orthorhombic HfPd [Cmcm, orthorhombic] was studied in WC, where its formation energy equals -0.69 eV per atom. Measurements on it find a formation enthalpy of -134.8 kJ/mol (high-temperature mixing calorimetry at 1400 K).
Within SevenNet-l3i5 (machine-learned potential), monoclinic CoFe2 [C2/m, monoclinic] is found to have a volume of 11.7 Å³ per atom.
rhombohedral AgBr2Cs [R-3m, rhombohedral] was studied in r²SCAN, where its lowest optical phonon at the zone centre (negative if imaginary) equals 45.90 cm⁻¹, its mean electronic relative permittivity equals 3.456, its long-wavelength refractive index (mean over directions) equals 1.859 and its birefringence (extraordinary less ordinary index) equals -0.055.
Within HSE, orthorhombic C2RhY [Amm2, orthorhombic] is found to have a bulk modulus of 163 GPa.
tetragonal MnPt2Sc [I4/mmm, tetragonal] was studied in DFT-LDA, where its magnetic moment equals 1.05 μB per atom.
Ca4TeSeF4 [Cmmm] (+3% biaxial strain in the (001) plane, other dimensions held) was studied in GGA-PBEsol, where its calculated smallest direct gap equals 2.255 eV.
Within GGA-PBEsol, orthorhombic FO2Pt [C2221, orthorhombic] is found to have a formation energy of -0.35 eV per atom.
Within GGA-PBEsol, orthorhombic CdCuTiZn [Pmmm, orthorhombic] is found to have a volume of 15.3 Å³ per atom.
Within r²SCAN, orthorhombic yttrium sesquioxide [Pbcn, orthorhombic] is found to have a lattice constant a of 8.323 Å, a lattice constant b of 5.763 Å, a lattice constant c of 5.878 Å, a density of 5.320 g/cm³, a mean distance to the nearest neighbour of 2.235 Å and a shortest distance from Y to its first shell of neighbours of 2.231 Å. In the lab, Y2O3 (cubic, Ia-3) shows a density of 5.031 g/cm³.
Within r²SCAN, triclinic AlGaNP [P1, triclinic] (ε = +2.25% along [100], all other strain components zero) is found to have an energy relative to the unstrained cell of 4.783 meV/atom and a uniaxial stress, positive in tension of 4.423 GPa.
Within HSE, monoclinic Hf2N6Ti3Zr [C2/m, monoclinic] (P = 12 GPa) is found to have a calculated band gap of 0.00 eV.
tetragonal Ga2Ru3Ta [P4/mmm, tetragonal] was studied in PET-MAD-S 1.6 (machine-learned potential) (remark: without LO-TO splitting), where its highest zone-center phonon equals 242 cm⁻¹.
Ga2PN [Pmc21] was studied in r²SCAN, where its density equals 4.976 g/cm³, its mean distance to the nearest neighbour equals 2.071 Å, its mean distance from N to its 4 nearest neighbours equals 2.007 Å and its mean distance from P to its 4 nearest neighbours equals 2.320 Å.
monoclinic Al2Ca3GaO14Si2Ta [C2, monoclinic] was studied in HSE, where its volume equals 12.1 Å³ per atom.
Within PET-OMat-S (machine-learned potential), orthorhombic dinickel silicide [Pmmn, orthorhombic] is found to have a formation energy of -0.50 eV per atom. In experiments on Ni2Si (anti-PbCl2 type, low-temperature form, Pnma), the formation enthalpy is -132 kJ/mol, or -0.455 eV/atom (298 K).
LaYAg2 [P4/mmm] was studied in r²SCAN, where its density of states within about 0.2 eV of the Fermi level equals 0.781 states/eV per atom, its mean Fermi velocity equals 4.461 10⁵ m/s, its Drude plasma energy (mean over directions) equals 4.620 eV, its Drude plasma energy (in the basal plane) equals 4.867 eV, its Drude plasma energy (along c) equals 4.083 eV and its resistivity times mean free path, ρλ (mean over directions) equals 13.01 10⁻¹⁶ Ω m².